[PBEsol] TaZnGaSi (space group I-4m2): calculated band gap = 0.00 eV
[SevenNet-l3i5 (machine-learned potential)] tetragonal MgO₅Zn₄ (space group I4̄, no. 82): volume = 12.4 Å³ per atom
[r2SCAN] HgCd3S4 (space group R3m), on the lattice of HgZn3S4: mean distance to the nearest neighbour = 2.383 Å, mean distance from the Cd site to its 4 nearest neighbours = 2.385 Å
[rVV10] monoclinic AlCl₆In (space group C2, no. 5) (remark: without LO-TO splitting): highest zone-center phonon = 349 cm⁻¹
[HSE06] trigonal Bi₂O₂S (space group P3̄m1, no. 164), -2% (0001) biaxial strain: volume = 17.9 Å³ per atom
[PBEsol] Rb2ZrCl4Br2 (space group I4/m): elastic constant C33 = 14.54 GPa, elastic constant C44 = 4.62 GPa, Poisson's ratio (Hill average) = 0.292, longitudinal speed of sound in a polycrystal = 2.163 km/s, transverse speed of sound in a polycrystal = 1.172 km/s, elastic Debye temperature = 124.2 K
[MACE-MPA-0 (machine-learned potential)] tetragonal CHf₃N₃Nb (space group P4/mmm, no. 123) (remark: without LO-TO splitting): highest zone-center phonon = 522 cm⁻¹
[PET-OMAD-S (machine-learned potential)] monoclinic PSTe (space group C2/m, no. 12): volume = 23.4 Å³ per atom
[PBEsol] cubic Al₃Mn (space group Pm3̄m, no. 221), external pressure of 12 GPa: magnetic moment = 0.44 μB per atom
[r2SCAN] monoclinic Cs₂LiNaO₄Zn₂ (space group Cm, no. 8): density = 4.986 g/cm³, mean distance to the nearest neighbour = 2.194 Å, lattice constant a = 12.16 Å, lattice constant b = 3.521 Å, lattice constant c = 8.799 Å, β of the conventional cell = 119.9 °
[SCAN] Zr4AlAsN2 (space group P-6m2): density of states within about 0.2 eV of the Fermi level = 0.324 states/eV per atom
[r2SCAN] Ru2AlP (space group P4/mmm): resistivity from phonons at 300 K (in the basal plane) = 6.629 μΩ cm, resistivity from phonons at 300 K (along c) = 8.133 μΩ cm, electron-phonon coupling constant λ = 0.234, electrons' mean free path at 300 K = 27.21 nm
[DD-RSH-CAM] LT-Mo₂O₈Zr, uniaxial strain ε = -1% along [001]: calculated smallest direct gap = 6.583 eV
[PET-OMat-S+D3(BJ) (machine-learned potential)] Bi2S2Se (space group R-3m), +1.6% uniaxial strain along [1-100] (remark: without LO-TO splitting): highest zone-center phonon = 253 cm⁻¹
[HSE06] tetragonal Al₄GaN₅ (space group I4/m, no. 87): calculated smallest direct gap = 5.242 eV
[LDA (VWN)] trigonal AsGa₃P₂ (space group P3m1, no. 156), -2.25% equibiaxial strain in (0001), other strain components zero: calculated band gap = 1.05 eV
[HISS] trigonal Cl₆RbSrTl (space group P312, no. 149), fixed CsSrTlCl₆ cell: calculated band gap = 4.30 eV
[PBEsol] orthorhombic AlBY (space group Cmcm, no. 63) (remark: without LO-TO splitting): highest zone-center phonon = 618 cm⁻¹
[SevenNet-l3i5 (machine-learned potential)] monoclinic K₄O₃Pd₂S₃ (space group Cm, no. 8): volume = 20.1 Å³ per atom
[PBEsol] orthorhombic MgNiZn (space group Imma, no. 74), fixed MgIrZn cell: phonon-limited resistivity at 300 K = 11.3 μΩ cm
[LDA] tetragonal InO (space group I4/mmm, no. 139): volume = 17.4 Å³ per atom
[PET-MAD-S 1.6 (machine-learned potential)] monoclinic MgSSe (space group Cm, no. 8): highest zone-centre vibration of the computed cell = 394.4 cm⁻¹, energy of mixing from MgSe2 and MgS2 in the R-3m structure = 19.30 meV/atom
[HISS+SOC] tetragonal Cu₂InPt (space group I4/mmm, no. 139), fixed Rh₂PtIn cell: density of states within about 0.2 eV of the Fermi level = 0.261 states/eV per atom, mean Fermi velocity = 12.88 10⁵ m/s
[r2SCAN] monoclinic MgO₆V₂ (space group C2/m, no. 12), +1.6% equibiaxial strain in (001), other strain components zero (remark: doubtful: this method may have relaxed the cell to another structure than the given one; without LO-TO splitting): highest zone-center phonon = 1014 cm⁻¹; vs observed: unstrained MgO6V2 (monoclinic brannerite-type, C2/m): highest zone-centre phonon = 922 cm⁻¹ (powder, 300 K, Raman)
[PBEsol] tetragonal BaGaPtZn₂ (space group I4mm, no. 107): density of states within about 0.2 eV of the Fermi level = 0.505 states/eV per atom, Drude plasma energy (mean over directions) = 4.045 eV, Drude plasma energy (in the basal plane) = 4.190 eV, Drude plasma energy (along c) = 3.740 eV, resistivity times mean free path, ρλ (mean over directions) = 17.90 10⁻¹⁶ Ω m², resistivity times mean free path, ρλ (in the basal plane) = 16.18 10⁻¹⁶ Ω m²
[PBEsol+SOC] rhombohedral Ru₃SiZr₂ (space group R3̄m, no. 166): density of states within about 0.2 eV of the Fermi level = 0.984 states/eV per atom
[PBEsol] V3Fe (space group Pm-3n), -1.5% biaxial strain in the (001) plane (remark: without LO-TO splitting): highest zone-center phonon = 379 cm⁻¹
[vdW-DF-cx] Pt2Fe5Pd (space group I4/mmm): magnetic moment = 1.88 μB per atom
[r2SCAN] tetragonal BLiO₄Ti (space group I4̄, no. 82): formation energy = -2.85 eV per atom
[TPSS] tetragonal CdNaRbSe₂ (space group I4̄m2, no. 119): electron effective mass = 0.20 electron masses
[r²SCAN+D3(BJ)] tetragonal Se₈Si₂TaY (space group I4̄m2, no. 119): hole mass (harmonic mean over directions) = 0.880 m_e
[r²SCAN+D3(BJ)-ATM] tetragonal HI₂K (space group I4/mcm, no. 140): electron effective mass = 0.77 electron masses